Calculated properties

r²SCAN+rVV10 predicts that wayneburnhamite (Ca$_2$Pb$_3$Si$_3$O$_{11}$) has a cell volume per atom of 14.9 A^3/atom.
DFT (r2SCAN) gives Ca2AgN [P-1] a cell volume per atom of 20.2 A^3/atom.
r²SCAN+rVV10 gives Bi$_2$SbAsO$_8$ [P2$_1$, monoclinic] a cell volume per atom of 12.3 A^3/atom.
DFT (r2SCAN) predicts that Tb3ZrS6 [Pnnm] has a cell volume per atom of 21.1 A^3/atom.
r²SCANh predicts that GaS [R$\bar{3}$m, rhombohedral] has a cell volume per atom of 22.6 A^3/atom. As measured, GaS (P63/mmc) has a volume of 21.57 Å³/atom (diffraction).
r²SCAN+rVV10 predicts that Ag2CuSbTe4 [I-42m] has a cell volume per atom of 30.7 A^3/atom.
DFT (r2SCAN) gives ZrW$_2$N$_4$ [P$\bar{3}$1m, trigonal] a cell volume per atom of 11.4 A^3/atom.
r²SCAN+rVV10 predicts that LaAl$_2$N$_3$ [Cmc2$_1$, orthorhombic] has a cell volume per atom of 13.1 A^3/atom.
r²SCAN+U gives AgCu$_3$O$_2$ [I4$_1$32, cubic] a cell volume per atom of 14.2 A^3/atom.
hybrid DFT (HSE06) predicts that PbHfO4 [P21212] has a cell volume per atom of 12.8 A^3/atom.
DFT (r2SCAN) predicts that TaB [Pnma, orthorhombic] has a cell volume per atom of 11.2 A^3/atom. When TaB (Cmcm) is measured, the volume is 11.21 Å³/atom (diffraction).
DFT (r2SCAN) gives RbAuZn2 [R3m] a cell volume per atom of 27.7 A^3/atom.
vdW-DF-cx predicts that mitrofanovite Pt$_3$Te$_4$ [R$\bar{3}$m, rhombohedral] has a cell volume per atom of 23.3 A^3/atom. In experiments on Pt3Te4 (R-3m), the volume is 23.21 Å³/atom (diffraction).
DFT (r2SCAN) predicts that ScRu$_2$Sb [Fm$\bar{3}$m, cubic] has a cell volume per atom of 16.0 A^3/atom.
r²SCAN+rVV10 predicts that Bi(IO$_3$)(SO$_4$) [P2$_1$/c, monoclinic] has a cell volume per atom of 13.1 A^3/atom.
DFT (r2SCAN) gives La2CuSiAs [P6_3/mmc] a cell volume per atom of 24.7 A^3/atom.
DFT (r2SCAN) predicts that SbF$_3$ [Pm$\bar{3}$m, cubic] has a cell volume per atom of 21.2 A^3/atom. As measured, SbF3 (Ama2) has a volume of 16.76 Å³/atom (diffraction).
DFT (r2SCAN) predicts that Zn$_3$Sb$_2$Se$_6$ [I$\bar{4}$3m, cubic] has a cell volume per atom of 29.1 A^3/atom.
hybrid DFT (HSE06) predicts that ZrNb3O6 [R-3] has a cell volume per atom of 13.9 A^3/atom.
r²SCAN+rVV10 predicts that NaAl(CN$_2$)$_2$ [Pnma, orthorhombic] has a cell volume per atom of 13.5 A^3/atom.
r²SCAN+U gives Ba$_4$Cu$_3$O$_7$ [Cmmm, orthorhombic] a cell volume per atom of 16.7 A^3/atom.
DFT (r2SCAN) predicts that Zn$_4$GaAl$_7$ [P3m1, trigonal] has a cell volume per atom of 15.6 A^3/atom.
hybrid DFT (HSE06) gives Cu4Al4Si7P12Se4 [P-4] a cell volume per atom of 19.4 A^3/atom.
DFT (r2SCAN) predicts that B5CN4 [R3m] has a cell volume per atom of 6.0 A^3/atom.
DFT (r2SCAN) predicts that Sc$_4$TiTaMo$_4$C$_{10}$ [P2/m, monoclinic] has a cell volume per atom of 11.0 A^3/atom.
hybrid DFT (HSE06) gives BSb [F$\bar{4}$3m, cubic] a cell volume per atom of 17.8 A^3/atom.
HSEsol predicts that Sn$_2$OF$_2$ [C2/m, monoclinic] has a cell volume per atom of 18.2 A^3/atom. Measurements on Sn2OF2 (C2/m) find a volume of 18.87 Å³/atom (diffraction).
DFT (r2SCAN) gives Sc3Hf3Os4Ir2 [Pmm2] a cell volume per atom of 16.8 A^3/atom.
PBE0 gives MgSi4(CN2)3N4 [P2] a cell volume per atom of 13.4 A^3/atom.
DFT (r2SCAN) predicts that Fe$_3$Pd$_2$SiSe$_{12}$ [C2/c, monoclinic] has a cell volume per atom of 22.7 A^3/atom.
DFT (r2SCAN) gives HfCr$_6$Ge$_5$As [Pm, monoclinic] a cell volume per atom of 15.0 A^3/atom.
rev-vdW-DF2 predicts that 1T-GeS$_2$ has a cell volume per atom of 19.9 A^3/atom. Measurements on GeS2 (I-42d) find a volume of 22.88 Å³/atom (diffraction).